{"formula": "PbWO4 (lead tungstate)", "sg": "P213, #198", "xc": "hybrid DFT (HSE06)", "theoretical smallest valence-to-conduction band separation at the same k-point [eV]": 5.80, "measured": "PbWO4 (I41/a): band gap = 4.7 eV (thermoluminescence and photocurrent)"}